- trigonal GeSi5 [P3m1], (0001) biaxial strain, ε = -0.75%: r2SCAN strain component in the direction normal to (0001) 0.293 %
- tetragonal lithium scandate [I-42d]: r2SCAN+D3(BJ) V/N 12.1 Å3/atom
- hexagonal Zr2NS [P63/mmc]: PBEsol electron-phonon resistivity at 300 K 20.0 μΩ·cm
- triclinic ScZn2SbS3O3 [P1]: PBEsol (remark: doubtful: the cell and its end members may not have kept one structure) ΔH_mix relative to ScZn2SbO6 (R3) and ScZn2SbS6 (R3) 53.65 meV atom⁻¹
- cubic Be4Se3O [P-43m]: N12 V/N 13.5 Å3/atom
- monoclinic Ca6Se3S2 [C2/m]: MACE-MPA-0+D3(BJ) (machine-learned potential) formation enthalpy -1.93 eV per atom
- hexagonal LiRu [P-6m2]: PBEsol formation enthalpy 0.24 eV per atom
- MoSi2C3 [P3m1]: MS2 N(E) within ~0.2 eV of E_F 0.225 states/eV per atom
- monoclinic CdInGaSe2Te2 [C2]: OFR2 formation enthalpy -0.53 eV per atom
- orthorhombic ZnPd2Al4 [Cmmm]: r2SCAN calculated bandgap energy 0.00 eV
- monoclinic Ga2Se2S [Cm]: evGW0@r2SCAN calculated bandgap energy 2.14 eV
- tetragonal ordered Sn0.125Ge0.25Si0.625 [P-42m], +1% axial strain in the [001] direction: GFN1-xTB (tight binding) calculated bandgap energy 0.00 eV
- Pb5S4Se [R3m]: MACE-MPA-0 (machine-learned potential) formation enthalpy -0.43 eV per atom
- orthorhombic barium zincate [Cmcm], 10 GPa: rigid-ion Morse (force field) V/N 14.1 Å3/atom; vs experiment: BaZnO2 (P3121) at ambient pressure: volume = 17.00 Å³/atom (diffraction)
- Hf2ZrSe4Te2 [P3m1], at 3 GPa: LAK N(E) within ~0.2 eV of E_F 0.164 states/eV per atom
- hexagonal NaLuO2 [P63/mmc], +1% axial strain in the [1-100] direction: HSE06 calculated smallest direct gap 5.254 eV